First-principles data

rVV10 run on K2CdZnP2 [P-6m2] finished: calculated electronic band gap = 0.0 eV
PBEsol run on B1 lead(II) selenide finished: V/N = 28 Å3/atom; vs experiment: volume 28.45 Å³/atom (120 K, diffraction)
r2SCAN run on half-Heusler MgCuBi [F-43m], (110) biaxial strain, ε = +0.75% finished: V/N = 22 Å3/atom
PBEsol run on BaPb2S3 [P-3m1] finished: G_Hill = 28.85 GPa, Hill Young's modulus E_H = 73.69 GPa, elastic stiffness constant C11 = 90.63 GPa, elastic stiffness constant C12 = 29.81 GPa, elastic stiffness constant C13 = 43.87 GPa
PBEsol run on ZrSi3Ge4 [Pmm2] finished: theoretical density = 4.204 g/cm^3, average nearest-neighbor distance = 2.434 angstrom, length of lattice vector a = 3.914 angstrom, b = 8.060 angstrom, lattice parameter c = 5.835 angstrom, average of the 4 shortest interatomic distances from the Zr site = 2.640 angstrom
PET-OMat-S (machine-learned potential) run on SbFe3O6 [R3] finished: V/N = 11 Å3/atom
PBE run on Sr2SnZrO6 [Amm2] finished: length of lattice vector a = 8.243 angstrom, b = 5.876 angstrom, lattice parameter c = 5.878 angstrom, theoretical density = 5.612 g/cm^3, average nearest-neighbor distance = 2.221 angstrom, minimum first-shell distance around Sr = 2.872 angstrom
WC run on SrHfSb2Se2 [P4mm] finished: ΔH_f = -1.0 eV atom⁻¹
PBEsol run on HfZr2Nb2N5 [Cm], under uniaxial strain of +1.5% in the [010] direction finished: calculated electronic band gap = 0.0 eV
PBEsol run on Ti2W3 [C2/m] finished: theoretical density = 13.70 g/cm^3, average nearest-neighbor distance = 2.718 angstrom, length of lattice vector a = 13.05 angstrom, b = 4.438 angstrom, lattice parameter c = 2.735 angstrom, β angle of the conventional unit cell = 97.93 degrees
MACE-MPA-0 (machine-learned potential) run on ordered Hf0.5Zr0.5SSe, freestanding sheet, biaxial strain ε_∥ = +2% finished: energy difference ΔE with respect to the unstrained lattice = 7.572 meV atom⁻¹, mean in-plane stress (σ_xx + σ_yy)/2 (negative in compression) = 1.447 N/m
PBEsol run on B2 NiMn, at a pressure of 10 GPa finished: V/N = 11 Å3/atom; vs experiment: NiMn (P4/mmm) at ambient pressure: volume 11.89 Å³/atom (diffraction)
SevenNet-0 (machine-learned potential) run on IrPt2PdSi4 [Pm], (001) biaxial strain, ε = -1% finished: V/N = 15 Å3/atom
PBEsol run on WC-type tantalum monocarbide [P-6m2] finished: θ_D^el = 476.7 K; vs experiment: TaC (NaCl type, Fm-3m): Debye temperature 572 K (from elastic constants)
PBE run on ordered Ge0.5Sn0.5Se2, freestanding sheet finished: average nearest-neighbor distance = 2.625 angstrom, vertical distance between the top and bottom atoms = 3.140 angstrom, length of lattice vector a = 3.747 angstrom, b = 6.503 angstrom, average of the 6 shortest interatomic distances from the Ge site = 2.613 angstrom
HSE06 run on TaNbO5 [Pm] finished: calculated electronic band gap = 3.1 eV